| Formula | Symmetry | System | Functional | Volume per atom [Å³ per atom] | measured |
|---|---|---|---|---|---|
| NbW2MoS8 | Pmm2 | -1% biaxial strain in the (010) plane | GFN1-xTB (tight binding) | 17 | - |
| NiAs-type MoN | - | - | AM05 | 10 | MoN (P63mc): volume 10.01 Å³/atom (diffraction) |
| GeSi₅C₂ | Pmm2, No. 25 | +1% biaxial strain in the (001) plane | GFN1-xTB (tight binding) | 16 | - |
| MgPb₃O₄ | I4mm, No. 107 | - | DFT (LDA) | 18 | - |
| LaAlLu₂O₆ | Amm2, No. 38 | - | DFT-PBE | 13 | - |
| Pt2AuCuAl12 | P3m1 | at 20 GPa | DFT-PBEsol | 14 | - |
| BiF₃ | Fm3̄m, No. 225 | - | DFT-PBEsol | 12 | volume 12.10 Å³/atom (295 K, diffraction) |
| RuCoNiSi₆ | P3m1, No. 156 | - | PET-OMat-S (machine-learned potential) | 14 | - |
| TaWMo2Si8 | Cmm2 | at 1.5 GPa | PBE+rVV10L | 14 | - |
| CsYV2O7 | Pmc21 | - | PBE+U | 14 | - |
| CSi₅ | Imm2, No. 44 | - | DFT-PBEsol | 16 | - |
| PdNiGeSi | Pm, No. 6 | - | DFT-r2SCAN | 14 | - |
| alpha-PbO2-type SnO2 | Pbcn | at 6 GPa | DFT-r2SCAN | 12 | SnO2 (P42/mnm) at ambient pressure: volume 11.92 Å³/atom (diffraction) |
| GaAlNP | P6̄m2, No. 187 | - | DFT-PBE | 16 | - |
| WRu₃ | P6₃/mmc, No. 194 | - | PET-OMat-S (machine-learned potential) | 14 | - |
| CoMnB₂ | Amm2, No. 38 | - | SevenNet-l3i5 (machine-learned potential) | 8 | - |
| TiVGe2 | Pmmm | at 4.5 GPa | PET-OMat-S (machine-learned potential) | 15 | - |
| NbVO₅ | Cm, No. 8 | +3% biaxial strain in the (001) plane | PET-OMAD-S (machine-learned potential) | 13 | - |
| Cd₄Se₃Te | P3m1, No. 156 | - | r²SCAN+D3(BJ)-ATM | 30 | - |
| SnGeTe₂ | P2₁/m, No. 11 | - | rev-vdW-DF2 | 30 | - |
| InFe2GaO6 | P-3m1 | spins alternating (0001) planes | DFT-PBEsol | 11 | - |
| wurtzite AlSb | - | -2.4% biaxial strain in the (11-20) plane | MACE-MPA-0 (machine-learned potential) | 29 | unstrained AlSb (F-43m): volume 28.86 Å³/atom (diffraction) |
| TaWMoP3 | P3m1 | - | SevenNet-l3i5 (machine-learned potential) | 15 | - |
| Ca₂CuAsO₄ | P4/mmm, No. 123 | - | DFT-PBE | 13 | - |